Calculated properties

intermetallic Mn$_{2}$FeNi (No. 99); revPBE (remark: doubtful); net magnetic moment μ 0.56 μB/atom
intermetallic Ti$_{2}$TaNbCo$_{8}$ (No. 160), under 7.5 GPa; PBEsol; ΔV/V$_{0}$ -2.787 %
CoCl$_{2}$ (cobalt dichloride) (No. 164); rev-vdW-DF2; cell volume per atom 19.8 A^3/atom [lab value: CoCl2 (R-3m): volume = 21.09 Å³/atom (diffraction)]
barium zirconium tin selenide (Ba$_{2}$ZrSnSe$_{6}$) (No. 123); PBE; E$_{form}$ -1.22 eV per atom
lead tin sulfide (PbSn$_{4}$S$_{5}$) (No. 139); MACE-MPA-0 (machine-learned potential); cell volume per atom 25.5 A^3/atom
Na$_{2}$PbClF$_{6}$ (No. 225); PBEsol (remark: without LO-TO splitting); highest Γ-point phonon frequency 451 cm⁻¹
intermetallic MnRuCo$_{2}$Ni$_{4}$ (No. 25); AM05; density of electronic states g(E) within roughly 0.2 eV on either side of the Fermi level 1.405 states/eV per atom; spin polarisation of the electronic states near the Fermi level 6.25 %; largest atomic spin magnetic moment 2.818 Bohr magnetons
GaAlBN3 (P3m1); HSE06@PBE; calculated minimum direct band gap 4.582 eV
B20 cobalt monosilicide, (001)-plane biaxial strain: -0.5%; GFN1-xTB (tight binding); energy relative to the unstrained structure 0.616 meV/atom; average in-plane stress (tensile positive) -1.769 GPa
yttrium indium gallium nitride (YInGa$_{2}$N$_{4}$) (No. 82); WC; calculated electronic band gap 1.24 eV
ZnCdS$_{2}$O$_{8}$ (No. 38); PBEsol+D3(BJ); E$_{form}$ -1.40 eV per atom
WMoSe2Te2 (P-6m2), -2.25% biaxial strain in the (0001) plane, other dimensions held; PBE+D3(BJ); energy relative to the unstrained structure 14.91 meV/atom; average in-plane stress (tensile positive) -5.003 GPa